Q: What does r²SCAN give for LiZn2BO4 (I-42m)?
A: The electron effective mass for density of states calculations is 0.39 m_e, the electron effective mass in the lightest direction is 0.37 m_e, the electron effective mass in the heaviest direction is 0.41 m_e, the energy of the next band above the CBM at the same k-point, relative to the CBM is 3.25 eV, the hole density-of-states effective mass is 4.39 m_e and the effective hole mass mh* along the direction of smallest mass is 1.53 m_e.

Q: What does G₀W₀@r2SCAN (with r2SCAN's spin-orbit coupling added) give for cubic double perovskite Rb2NaBiF6?
A: The calculated lowest direct G₀W₀ quasiparticle gap including SOC is 7.70 eV and the calculated offset of the smallest direct gap above the band gap in G0W0 with SOC is 0.13 eV.

Task: estimate the HSE result for Bi2MoO6 (Fmm2).
Answer: volume per atom 14.4 Å³/atom
Experiment gives Bi2MoO6 (Pca21) a volume of 13.64 Å³/atom (diffraction).

Task: estimate the a calculation of effective masses (r2SCAN on HSE06's structure, without spin-orbit coupling) result for LiBeSb (P63mc).
Answer: mean hole effective mass mh* 0.22 m_e, electron effective mass for density of states calculations 1.42 m_e, electron effective mass in the lightest direction 0.26 m_e, electron effective mass in the heaviest direction 1.43 m_e, energy of the next band above the CBM at the same k-point, relative to the CBM 1.06 eV and hole density-of-states effective mass 0.32 m_e

Q: What does HSE06+D3 give for LiC5O4N2H3·H2O (P1)?
A: The magnetization M is 0.00 μ_B/atom.

Task: estimate the linear response in r2SCAN result for rock-salt titanium mononitride (Fm-3m).
Answer: e-ph coupling parameter λ from the r²SCAN meta-GGA 0.75

Q: What does r2SCAN+D4 give for BNH2 (P3m1)?
A: The formation energy is -0.66 eV/atom.

Q: What does r2SCAN+rVV10 give for Na2ZnH4 (I4/mmm)?
A: The volume per atom is 10.8 Å³/atom.

Task: estimate the r2SCAN, from the optical spectrum result for Zr2CuSb3 (P-4m2).
Answer: Drude plasma energy ħω_p 3.58 eV

Q: What does PBEsol, quasi-harmonic to first order give for YB2C (Pmma)?
A: The orientationally averaged linear TEC α at T = 300 K (GGA-PBEsol) is 7.1 ppm/K, the DFT-PBEsol average linear TEC in the range 300–1000 K is 8.9 ppm/K and the Grüneisen γ (PBEsol, 300 K) is 1.36.

Task: estimate the r²SCAN result for KThPt2Sb2 (P-3m1).
Answer: formation energy -0.99 eV/atom

Q: What does HSE give for potassium aluminum tetrafluoride (P4/mbm)?
A: The calculated smallest direct gap is 9.69 eV.

Task: estimate the r²SCAN result for samarium pyrogermanate (P21/c).
Answer: incompressibility 109 GPa

Task: estimate the r²SCAN result for ScAg2 (I4/mmm).
Answer: line resistivity at 8 nm linewidth and 300 K (square cross-section, r2SCAN) 22.8 μΩ·cm

Q: What does GGA-PBE give for SrPt (P63/mmc)?
A: The ρ is 8.33 g/cc, the decomposition energy (negative if stable) is -23 meV per atom, the cohesive energy of the solid is 4.39 eV/atom and the electronic DOS g(EF) is 0.34 per eV per atom.

Q: What does isotropic Eliashberg theory in PBEsol give for TaCdPbSb (P4/nmm)?
A: The isotropic Eliashberg Tc is 1.6 K.